At the GGA-PBEsol level, NbV$_4$Rh in F$\bar{4}$3m shows a calculated band gap of 0.0 eV. At the evGW@r2SCAN level, In$_2$GaBNP$_3$ in P1 (under biaxial strain of +2% in the (010) plane, other dimensions fixed) shows a calculated band gap of 0.6 eV. At the OFR2 level, Fe$_3$CoN$_4$ in P$\bar{4}$3m shows a calculated band gap of 0.0 eV. At the HSE level, a sheet of GeBiGaTe4 shows a calculated band gap of 0.3 eV. According to r²SCAN, MnAl in P4/mmm (spins up-up-down) has a calculated band gap of 0.0 eV. At the TASK level, Ag2ZnGa2S5 in Cm shows a calculated band gap of 1.7 eV. According to LDA (VWN), Mo$_2$B in P$\bar{3}$1m has a calculated band gap of 0.0 eV. Experimentally, Mo2B (I4/mcm) has a band gap of 0 eV (a metal, no gap). According to M06-SX, HfIr$_5$Al$_4$ in P4/mmm (uniaxial [001] strain of +2.25%) has a calculated band gap of 0.0 eV. According to SCAN+rVV10, VRh in P4/mmm has a calculated band gap of 0.0 eV. According to BEEF-vdW, Sc$_3$IrZn$_2$ in I4/mmm has a calculated band gap of 0.0 eV. At the HSEsol level, Zr$_2$TiV$_6$Mn$_3$ in Immm (uniaxial [001] strain of -1%) shows a calculated band gap of 0.0 eV. At the HSE level, CaPdMn in Imma (remark: not the ground state) shows a calculated band gap of 0.0 eV. At the PBEsol+SOC level, La$_2$ScTe in R$\bar{3}$m shows a calculated band gap of 0.0 eV. At the TPSS level, cubic BaTiO$_3$ (under 4 GPa pressure) shows a calculated band gap of 2.0 eV. When BaTiO3 (Pm-3m) at ambient pressure is measured, the band gap is 3.41 eV (thermal gap from high-temperature equilibrium conductivity (above 600 C), conductivity minimum vs PO2). According to PBEsol0, Pb$_2$Ti$_3$O$_8$ in C2/m has a calculated band gap of 3.6 eV. According to HSE06+D3, Ga2TeSe4 in C2/m has a calculated band gap of 1.9 eV. At the DFT-LDA level, Sc$_2$NiIn$_8$ in P4/mmm shows a calculated band gap of 0.0 eV. According to HSE, Mg$_4$ZnS$_5$ in R3m (same cell size and shape as Mg$_4$ZnSe$_5$) has a calculated band gap of 3.2 eV. According to r2SCAN+D3(BJ), C$_{18}$H$_{12}$N$_2$O$_2$ in C2 has a calculated band gap of 3.0 eV. According to GW (G0W0@HSE06), Pb2Zn2SeTe3 in P-4m2 has a calculated band gap of 0.7 eV. At the rSCAN level, NbRh2 in Fd-3m (on the lattice of NbCo2) shows a calculated band gap of 0.0 eV. At the HSE level, Li3BiSe4 in I4/mmm shows a calculated band gap of 0.0 eV. At the PBE0 level, AlGa$_3$Te$_3$Se in Cm shows a calculated band gap of 2.1 eV. At the HSE level, triclinic CaGe$_2$O$_5$ ((001) biaxial strain, ε = -1.5%) shows a calculated band gap of 4.8 eV. According to DFT-LDA, GeSi$_5$ in P$\bar{3}$m1 has a calculated band gap of 0.3 eV. According to r2SCANh, NaCu2VS4 in P-42m (+2.4% uniaxial strain along [110]) has a calculated band gap of 1.8 eV. At the DFT-LDA level, BaVMnP2 in I-4m2 shows a calculated band gap of 0.0 eV. At the r²SCAN level, monoclinic ZnWO$_4$ shows a calculated band gap of 3.2 eV. At the GGA-PBEsol level, Ba2MnB2O6 in R-3m (remark: not the ground state) shows a calculated band gap of 1.9 eV. According to TM, tetragonal YC$_2$ in I4/mmm has a calculated band gap of 0.0 eV. Measurements on it find a band gap of 0 eV (a metal, no gap). According to GGA-PBEsol, LaGdGeN$_2$O$_2$ in P3m1 has a calculated band gap of 1.4 eV. According to HSE03, InTe in Fm-3m has a calculated band gap of 0.0 eV. Experimentally, InTe (tetragonal TlSe-type, I4/mcm) has a band gap of 0.4 eV (77 K, scanning tunnelling spectroscopy).